Computed values

crystal & space group & case & experimental value & functional & remark & result \\
\hline
Rb2Li2TeSe & Imma & +2% uniaxial strain along [001] & - & LDA & - & calculated minimum direct energy gap 2.261 eV \\
SrCuSeF & P4/nmm & -1% uniaxial strain along [110] & - & PET-OMAD-S (machine-learned potential) & - & lowest zone-centre optic mode frequency (negative when imaginary) 50.98 cm-1 \\
tetragonal In2La4O & I4/mmm & - & - & SevenNet-0 (machine-learned potential) & without LO-TO splitting & ω_max(Γ) 184 cm-1 \\
MnTe2 & P63/mmc & - & MnTe2 (Pa-3): volume 27.89 Å³/atom (diffraction) & vdW-DF2 & not the ground state & cell volume per atom 30.3 Å^3/atom \\